We ran DFT-r2SCAN on the (100) facet of ordered PbS0.5Se0.5 (P4/nmm, tetragonal) (6.4 Å film) and found that its electron affinity is 3.9 eV.
We ran DFT-PBEsol on fcc Li and found that its density of states within about 0.4 eV of the Fermi level is 0.489 states/eV per atom, its Drude plasma energy (mean over directions) is 6.643 eV and its resistivity times mean free path, ρλ (mean over directions) is 9.378 10⁻¹⁶ Ω m². In the lab, Li (Im-3m) shows a plasma energy of 6.4 eV (Drude fit to optical data).
We ran DFT-PBE on a two-dimensional (2D) nanosheet of Pt1 S2 (P-3m1, trigonal) (1 layer) and found that its computed smallest direct gap is 1.926 eV.
We ran DFT-PBEsol on Mo substituting for Hf in HfZr (P-6m2) (1 in 18) and found that its substitution energy is 1.2 eV.
We ran DFT-PBE on the (010) facet of Al2 Ga1 In1 P4 (Cm, monoclinic) (9.8 Å film) and found that its computed band gap is 1.0 eV.
We ran DFT-r2SCAN on a neutral Ga vacancy in InGaN2 (R3m) (28-atom cell) and found that its net spin moment of the cell is 3.001 μB and its largest spin moment on one atom is 0.572 μB.
When the (110) facet of Au5 Li2 (C2/m, monoclinic) (8.0 Å film) is calculated with PW91 (remark: doubtful), the density of states within about 0.2 eV of the Fermi level is 0.273 states/eV per atom.
We ran DFT-PBEsol on ordered Ta0.5Nb0.5Co2 (F-43m, cubic) and found that its density of states within about 0.4 eV of the Fermi level is 1.454 states/eV per atom and its spin polarisation near the Fermi level is -5.23 %.
We ran HSE06@PBE on ordered MoS1.5Se0.5 (Pm, monoclinic) and found that its computed band gap is 1.3 eV. As measured, MoS1.5Se0.5 (alloy, P63/mmc) has an optical gap of 1.79 eV (1 layer, photoluminescence).
We ran DFT-PBEsol on the (010) facet of ordered CdSe0.25Te0.75 (Cm, monoclinic) (6.9 Å film) and found that its electron affinity is 3.9 eV.
We ran WC on the (001) facet of Cu2 Mn1 Sn1 (Cmcm, orthorhombic) (6.5 Å film) (remark: doubtful) and found that its spin polarisation near the Fermi level is -21.55 %.
When the (100) facet of As1 K1 Na2 O4 (I-42m, tetragonal) (14.3 Å film) is calculated with DFT-r2SCAN, the electron affinity is 2.6 eV.